compound	space group	case	functional	remark	result	experimental value
Ca2Cd2AsS2Cl	Imm2	-	r2SCAN	without LO-TO splitting	highest zone-center phonon frequency 362 cm⁻¹	-
Ba2In2Sr	No. 164	-	r²SCAN+D4	-	formation energy -0.42 eV per atom	-
GeHf4S4Si3	No. 121	on the lattice of Nb4Si3GeS4	rVV10	without LO-TO splitting	highest zone-center phonon frequency 418 cm⁻¹	-
MnPd5	No. 65	-	r²SCAN+rVV10	-	computed band gap 0.00 eV	-
Cu2S3Si	No. 44	-	PET-OMAD-S (machine-learned potential)	-	formation energy -0.49 eV per atom	-
NiPtRu2	No. 65	+2.4% biaxial strain in the (100) plane, other dimensions held	LDA	-	density of states within about 0.2 eV of the Fermi level 1.573 states/eV per atom; mean Fermi velocity 3.374 10⁵ m/s; energy relative to the unstrained cell 32.34 meV/atom; mean in-plane stress, positive in tension 15.54 GPa	-
In2Al2PSb3	R3m	-	PET-OMat-S (machine-learned potential)	-	elastic constant C44 20.61 GPa; Poisson's ratio (Hill average) 0.290; Vickers hardness (empirical estimate) 3.351 GPa; longitudinal speed of sound in a polycrystal 4.035 km/s; transverse speed of sound in a polycrystal 2.195 km/s; elastic Debye temperature 233.0 K	-
As2Se3 (arsenic(III) selenide)	No. 12	-1% uniaxial strain along [010]	MACE-MPA-0+D3(BJ) (machine-learned potential)	-	lowest optical phonon at the zone centre (negative if imaginary) 45.34 cm⁻¹	-
AlCuNiZr	No. 216	-	r2SCAN	-	lattice constant a 6.139 Å; density 6.902 g/cm³; mean distance to the nearest neighbour 2.658 Å; shortest distance from Cu to its first shell of neighbours 2.658 Å; longest distance from Cu to its first shell of neighbours 2.658 Å	-
ilmenite-type magnesium metagermanate	-	-3% biaxial strain in the (10-10) plane	HSE06	-	computed band gap 6.27 eV	unstrained MgGeO3 (Pbca): optical gap 5.68 eV (polycrystal, 295 K, diffuse reflectance)
Hg2SSeSn2Te2	No. 6	-	rVV10	without LO-TO splitting	highest zone-center phonon frequency 178 cm⁻¹	-
D022-GaMn3	-	-	LAK	-	density of states within about 0.2 eV of the Fermi level 0.695 states/eV per atom; mean Fermi velocity 2.598 10⁵ m/s; spin polarisation near the Fermi level -21.05 %; largest spin moment on one atom 3.815 μB	ordered moment 3 μB (powder, for Mn, neutron diffraction)